Computed values

According to PBE+U+D3(BJ), Zn4TeS3 (P-43m) has a static k value of 9.7.
At the PBEsol+D3(BJ)-ATM level, zinc-blende aluminum nitride shows a static k value of 8.4. In the lab, AlN (F-43m) shows a static permittivity of 8.07 (film, from the ellipsometric dielectric function).
At the PBEsol level, BiOBr (bismuth oxybromide) (Pnma, #62) shows a static k value of 24.7.
According to PBEsol, Cl₆InLiRb₂ (Fm-3m, #225) has a static k value of 13.0.
At the PBE level, AlAs₂Ga₂P (Imm2, #44) (remark: doubtful) shows a static k value of 14.1.
At the PBE level, wurtzite BP (P63mc) (remark: doubtful) shows a static k value of 9.2. Measurements on BP (phase not stated) find a static permittivity of 11 (zero frequency).
At the PBE level, HfO₃Zn (R3c, #161) shows a static k value of 35.1.
At the PBE level, Sr2SeS (P4/mmm) shows a static k value of 12.6.
According to PBE, GeMg₂O₄Sn (Pm, #6) has a static k value of 11.9.
According to PBEsol, Ga3Al2InN6 (P31m) has a static k value of 10.4.
At the PBEsol level, H₂Li₈NP (I-4, #82) shows a static k value of 26.3.
At the PBEsol level, CaPbZrTiO6 (Pm) shows a static k value of 40.6.